DFT results

Mg6PbO8 (#225) by HSE06 hybrid DFT → theoretical direct band gap 3.933 eV
YSc2Al2N5 (#160), -3% equibiaxial strain in (0001) by LAK → theoretical direct band gap 1.379 eV
K2NaZrOF5 (I4mm) by HSE06 hybrid DFT → theoretical direct band gap 6.734 eV
C18H22Al2O4Se2 (P-1), at 4 GPa by HSE06+D3 → theoretical direct band gap 4.547 eV
B2Al3NP4 (#160) by HSE06 hybrid DFT → theoretical direct band gap 0.785 eV
YSbSe3 (#9), fixed BiSbSe3 cell by HSEsol → theoretical direct band gap 1.283 eV
Zn3HgS2Se2 (R3m) by evGW0@PBEsol → theoretical direct band gap 1.632 eV
BaPb4Se5 (#71) by DFT-LDA → theoretical direct band gap 0.931 eV
C6H2B2Cl2O4 (P-1) by rVV10 → theoretical direct band gap 3.465 eV
C12H12N2Te2 (#2), uniaxially strained by +1.5% along [001] by r²SCAN+rVV10 → theoretical direct band gap 1.552 eV
ordered In0.5Ga0.5P (#156), -1.5% equibiaxial strain in (0001) by HSE06 hybrid DFT → theoretical direct band gap 1.576 eV [experiment: unstrained In0.5Ga0.5P (alloy, F-43m): band gap 1.9 eV (298 K, direct, random alloy (disordered Ga/In))]
potassium hexabromoplatinate(IV) (K2PtBr6) (#128), +1.5% equibiaxial strain in (001) by HSE06@PBE → theoretical direct band gap 2.339 eV
InSeO3F (P-1), on the lattice of ScSeO3F by HSE06 hybrid DFT → theoretical direct band gap 4.930 eV, median of the energy distribution of optical transitions 10.14 eV
Pb6SSeTe4 (#8) by HSE06 hybrid DFT → theoretical direct band gap 1.065 eV
In3ScO6 (#148) by MN12-SX → theoretical direct band gap 2.970 eV
Li3AgAl4O8 (#166) by DD-RSH-CAM → theoretical direct band gap 7.425 eV
Sr2CdSb2 (#36), fixed Ba2CdSb2 cell by r2SCAN meta-GGA → theoretical direct band gap 0.824 eV
B7N3P3As (Imm2) by HSE06 hybrid DFT → theoretical direct band gap 1.202 eV
MgGeO3 (P21/m) by rev-vdW-DF2 → theoretical direct band gap 3.168 eV [experiment: MgGeO3 (Pbca): optical gap 5.68 eV (polycrystal, 295 K, diffuse reflectance)]
CsLiZrF6 (#149) by revTPSS → theoretical direct band gap 7.262 eV
C28H12F4N4O2S2 (#2) by r²SCAN+D3(BJ) → theoretical direct band gap 0.391 eV
K2ZnSe2 (#72) by DFT (PBEsol) → theoretical direct band gap 2.194 eV [experiment: band gap 3.4 eV (powder, diffuse reflectance)]
cadmium aluminate (CdAl2O4) (#74), +4.5% equibiaxial strain in (001) by PBEsol+D3(BJ) → theoretical direct band gap 1.657 eV
PbZnS2 (#122) by r²SCAN0 → theoretical direct band gap 3.129 eV
arsenic monosulfide (AsS) (#15), at 3 gigapascals by rev-vdW-DF2 → theoretical direct band gap 1.126 eV
B2SbAs (#8), +3% [100] uniaxial strain, lateral dimensions fixed by evGW0@r²SCAN → theoretical direct band gap 1.169 eV
Ga2Al3BAs6 (Cm), +2.4% biaxial strain in the (010) plane by HSE06 hybrid DFT → theoretical direct band gap 1.185 eV
In3Al4As4P3 (#160) by HSE06 hybrid DFT → theoretical direct band gap 1.496 eV
tricalcium tungstate (Ca3WO6) (#14), +0.5% equibiaxial strain in (100) by DFT (PBEsol) → theoretical direct band gap 3.374 eV
ordered GaSe0.625S0.375 (#156) by GW (G0W0 from r²SCAN) → theoretical direct band gap 2.403 eV
C6H8N2S2 (#14), at 4.5 gigapascals by HSE06+D3(BJ) → theoretical direct band gap 2.137 eV
InGaAl2N4 (P3m1) by GW (G0W0 from HSE06) → theoretical direct band gap 2.757 eV